First-principles data

RPBE run on Hf2ZrSe6, two-dimensional structure finished: ionization potential = 5.36 eV
PBE0@PBE run on ordered In0.5Al0.5N (110) surface (I-42d), film thickness 5.0 Å finished: ionization potential = 6.26 eV
PBE run on Ta2O5 (010) surface (Cmmm), film thickness 6.5 Å finished: ionization potential = 5.54 eV
PBE run on AgCu3O2, (0001) film, about 12 Å thick (on the ordered crystal's own axes), with Se for the outermost O finished: ionization potential = 4.97 eV
HSE06@PBE run on ordered Ga0.5Al0.5N, (11-20) thin film, thickness t ≈ 8 Å finished: ionization potential = 6.59 eV
PBEsol run on WSeS, two-dimensional structure (remark: doubtful) finished: ionization potential = 5.11 eV
PBE+D3 run on stishovite (SiO2) (P42/mnm), (110) surface, 8.9 Å film finished: ionization potential = 7.58 eV [experimental value: SiO2 (amorphous): ionisation energy 9.4 eV]
LDA run on Ba2MnO3 (001) surface (C2/c), film thickness 19.0 Å (remark: not the ground state) finished: ionization potential = 1.94 eV
rev-vdW-DF2 run on ordered Hf0.5Ti0.5SiC2 (11-20) surface (P3m1), film thickness 8.1 Å finished: ionization potential = 4.09 eV
r²SCAN run on diamond (C), (111) facet, 18.5 Å thick hydrogen-passivated film finished: ionization potential = 3.48 eV
optB86b-vdW run on CaCl2-type CaBr2 (Pnnm), (001) surface, 4.3 Å film finished: ionization potential = 7.49 eV
PBE run on ordered Ga0.5Al0.5Sb (010) surface (Cm), film thickness 8.8 Å finished: ionization potential = 4.70 eV
PBEsol+D3 run on CuInTe2 (110) surface (I-42d), film thickness 4.5 Å finished: ionization potential = 4.71 eV
LDA run on ordered Cd0.5Zn0.5O (11-20) surface (P3m1), film thickness 6.8 Å finished: ionization potential = 6.03 eV
PBE run on ordered In0.8Ga0.2P0.2As0.8 (010) surface (Imm2), film thickness 4.2 Å finished: ionization potential = 4.89 eV
HSEsol run on ordered Ba0.5Sr0.5ZnOS (010) surface (Amm2), film thickness 9.6 Å finished: ionization potential = 5.33 eV
PBEsol run on CuPt-type In0.5Al0.5P (11-20) surface, film thickness 4.0 Å finished: ionization potential = 5.76 eV
r2SCAN+D3(BJ) run on NaZnSb (P4/nmm), (100) surface, 11.0 Å film finished: ionization potential = 3.69 eV
PBEsol run on InScN2 (Pna21), (010) surface, 3.5 Å film finished: ionization potential = 4.54 eV
PBEsol+D3(BJ) run on Hf2S3Se (Cm), sheet, 1 layer finished: ionization potential = 5.86 eV
PBE run on LaAlH6 (11-20) surface (R-3m), film thickness 6.4 Å finished: ionization potential = 5.37 eV
PBE run on Al4GeO8 (001) surface (C2/m), film thickness 7.6 Å finished: ionization potential = 6.59 eV
r²SCAN run on chalcopyrite-type LiPN2 (110) surface, film thickness 9.7 Å finished: ionization potential = 6.35 eV
HSE06@PBE run on ordered Mg0.5Zn0.5O (11-20) surface (R-3m), film thickness 4.5 Å finished: ionization potential = 5.64 eV
PBEsol run on zincblende AlP (110) surface, film thickness 9.7 Å finished: ionization potential = 5.72 eV
PBEsol run on ordered Sb2S1.5Te1.5, two-dimensional structure (remark: doubtful) finished: ionization potential = 5.79 eV
HSE03 run on YbMg2Sb2 (0001) surface (P-3m1), film thickness 14.8 Å (remark: 4f levels left out) finished: ionization potential = 4.09 eV
PBE run on Sc2TiSiO7 (Cm), (010) surface, 8.8 Å film finished: ionization potential = 6.37 eV
HSE06@PBE run on cubic ZnS (110) surface, film thickness 15.4 Å finished: ionization potential = 6.87 eV [experimental value: ionisation energy 7.5 eV ((110) face, photoemission)]
PBE run on Ge2SiN4 (010) surface (P2_1/m), film thickness 7.6 Å finished: ionization potential = 5.87 eV
PBE run on cotunnite (PbCl2), (010) facet, film thickness 6.7 Å finished: ionization potential = 7.21 eV
rev-vdW-DF2 run on SnMgO2 (Aem2), two-dimensional structure, 3 ML finished: ionization potential = 5.10 eV